First-principles data

intermetallic Ag3Cu3Sn2 (R3m), at 4.5 GPa / r²SCAN / DOS near EF (about ±0.2 eV) 0.207 states/eV per atom
intermetallic TiAuAl (P63/mmc), ε_biax = -0.75% in the (10-10) plane / r²SCAN / DOS near EF (about ±0.2 eV) 0.850 states/eV per atom / E_strained − E_unstrained 1.311 meV per atom / mean in-plane stress σ∥ (positive = tensile) -1.842 GPa
intermetallic Pt4CoAl5 (P4/mmm), using the Rh4CoAl5 cell parameters / HSE / DOS near EF (about ±0.2 eV) 0.253 states/eV per atom / electron spin polarization in an energy window around EF 2.42 % / highest spin magnetic moment among all atomic sites 1.338 μ_B
intermetallic Ba2IrAu (R3m), ε_biax = -2.4% in the (0001) plane / mTASK (remark: doubtful: the average over energy may be far from the value at the Fermi level itself, and can even change the other way) / DOS near EF (about ±0.2 eV) 0.562 states/eV per atom
intermetallic La3Ru2Ga3 (C2/m) / r²SCAN / DOS near EF (about ±0.2 eV) 0.569 states/eV per atom
intermetallic Rh2Co3 (I4/mmm), at 6 GPa / OFR2 / DOS near EF (about ±0.2 eV) 1.258 states/eV per atom / electron spin polarization in an energy window around EF -24.72 % / highest spin magnetic moment among all atomic sites 1.718 μ_B
intermetallic Ta4OsFe3 (P4/mmm) / GGA-PBEsol / DOS near EF (about ±0.2 eV) 0.667 states/eV per atom / electron spin polarization in an energy window around EF 57.36 % / arithmetic mean of the Voigt and Reuss shear moduli 82.92 GPa / isotropic Young's modulus in the Voigt–Reuss–Hill (VRH) scheme 224.2 GPa / second-order elastic constant C11 361.3 GPa / second-order elastic constant C12 189.0 GPa
magnesium lanthanum silicide (Mg2LaSi2) (P4/mmm) / TASK / DOS near EF (about ±0.2 eV) 0.293 states/eV per atom
Ti5TeS3 (Cm), using the Zr5TeS3 cell parameters / SCAN+rVV10 (remark: doubtful: a control may not isolate what it is meant to, or may not be quite as described) / DOS near EF (about ±0.2 eV) 0.673 states/eV per atom
intermetallic Ta2WMo6 (C2/m), +2% [001] uniaxial strain, lateral dimensions fixed / r²SCAN / DOS near EF (about ±0.2 eV) 0.463 states/eV per atom / E_strained − E_unstrained 8.284 meV per atom / uniaxial stress (+ tensile, − compressive) 8.074 GPa
V2HfSiC4 (P3m1) / TPSS / DOS near EF (about ±0.2 eV) 0.605 states/eV per atom
indium copper manganese sulfide (In2CuMnS4) (Amm2) / PBEsol+SOC / DOS near EF (about ±0.2 eV) 0.350 states/eV per atom / highest spin magnetic moment among all atomic sites 3.791 μ_B / max. abs. orbital moment on a single atom 0.025 μ_B
intermetallic Cu2Ni (P-3m1) / r²SCAN+SOC / DOS near EF (about ±0.2 eV) 0.568 states/eV per atom
intermetallic HfNb2Sn (P21/m) / TM / DOS near EF (about ±0.2 eV) 0.879 states/eV per atom
titanium niobium tin arsenide (TiNbSn2As2) (P4mm), ε_biax = +4.5% in the (001) plane / HSE / DOS near EF (about ±0.2 eV) 0.314 states/eV per atom / E_strained − E_unstrained 61.51 meV per atom / mean in-plane stress σ∥ (positive = tensile) 9.991 GPa
VSnPtSe6 (P3m1) / rev-vdW-DF2 / DOS near EF (about ±0.2 eV) 0.371 states/eV per atom / electron spin polarization in an energy window around EF 71.63 % / highest spin magnetic moment among all atomic sites 1.437 μ_B
SnNiRhLaSb (P4/nmm) / BEEF-vdW / DOS near EF (about ±0.2 eV) 0.728 states/eV per atom
intermetallic Sr2InBi5 (I4/mmm), initialized in the I4/mmm phase / HSE03 / DOS near EF (about ±0.2 eV) 0.525 states/eV per atom
UNi4Zn (F-43m), +2.4% biaxial strain in the (001) plane, other dimensions held / r²SCAN / DOS near EF (about ±0.2 eV) 1.012 states/eV per atom / E_strained − E_unstrained 17.59 meV per atom / mean in-plane stress σ∥ (positive = tensile) 8.731 GPa
Zr3GeAs (Cmcm) / r²SCAN / DOS near EF (about ±0.2 eV) 0.659 states/eV per atom / arithmetic mean of the Voigt and Reuss shear moduli 38.90 GPa / isotropic Young's modulus in the Voigt–Reuss–Hill (VRH) scheme 104.9 GPa / VRH Poisson's ratio 0.348 / longitudinal sound speed in the polycrystalline material 5.036 km/s / transverse acoustic velocity vT in polycrystalline form 2.428 km/s
intermetallic LaPtPd2Ga2 (Cmmm) / r²SCAN / DOS near EF (about ±0.2 eV) 0.454 states/eV per atom
Ge2S2SeTe (Pm), +1.5% biaxial (100) strain at constant perpendicular cell length / r²SCAN+D3(BJ) / DOS near EF (about ±0.2 eV) 0.246 states/eV per atom / mean in-plane stress σ∥ (positive = tensile) 2.212 GPa
intermetallic CoCu2Al4 (C2/m) / r²SCAN+rVV10 / DOS near EF (about ±0.2 eV) 0.454 states/eV per atom
Ga2Al2N3As (P3m1) / LAK / DOS near EF (about ±0.2 eV) 0.085 states/eV per atom
calcium gold antimonide (CaAuSb) (P63mc), ε_biax = +1.6% in the (10-10) plane / rVV10 / DOS near EF (about ±0.2 eV) 0.096 states/eV per atom
intermetallic Rh5Cu2 (Immm), ε_[001] = +2.4%, uniaxial / HSE12s / DOS near EF (about ±0.2 eV) 0.710 states/eV per atom / E_strained − E_unstrained 5.280 meV per atom / uniaxial stress (+ tensile, − compressive) 5.227 GPa
Gd2B3C2 (Cmmm) / HSEsol / DOS near EF (about ±0.2 eV) 0.221 states/eV per atom / electron spin polarization in an energy window around EF 11.36 % / highest spin magnetic moment among all atomic sites 7.054 μ_B
intermetallic CrFe2Rh (I4/mmm) / PBEsol+SOC (remark: doubtful) / DOS near EF (about ±0.2 eV) 1.240 states/eV per atom / highest spin magnetic moment among all atomic sites 2.100 μ_B / max. abs. orbital moment on a single atom 0.051 μ_B
InTi4N2S (P-6m2), +2.4% biaxial (11-20) strain at constant perpendicular cell length / r²SCAN+SOC / DOS near EF (about ±0.2 eV) 0.565 states/eV per atom
intermetallic ScCu2Co (P4/mmm) / HSE / DOS near EF (about ±0.2 eV) 0.139 states/eV per atom
intermetallic NbMo4PtAl2 (Pm) / HSE / DOS near EF (about ±0.2 eV) 0.468 states/eV per atom
D019 Fe3Ge (P63/mmc) / DFT-LDA / DOS near EF (about ±0.2 eV) 1.023 states/eV per atom / electron spin polarization in an energy window around EF -20.12 % / highest spin magnetic moment among all atomic sites 1.951 μ_B [lab value: ordered moment = 2 μB (hexagonal kagome, Mn3Sn type, for Fe)]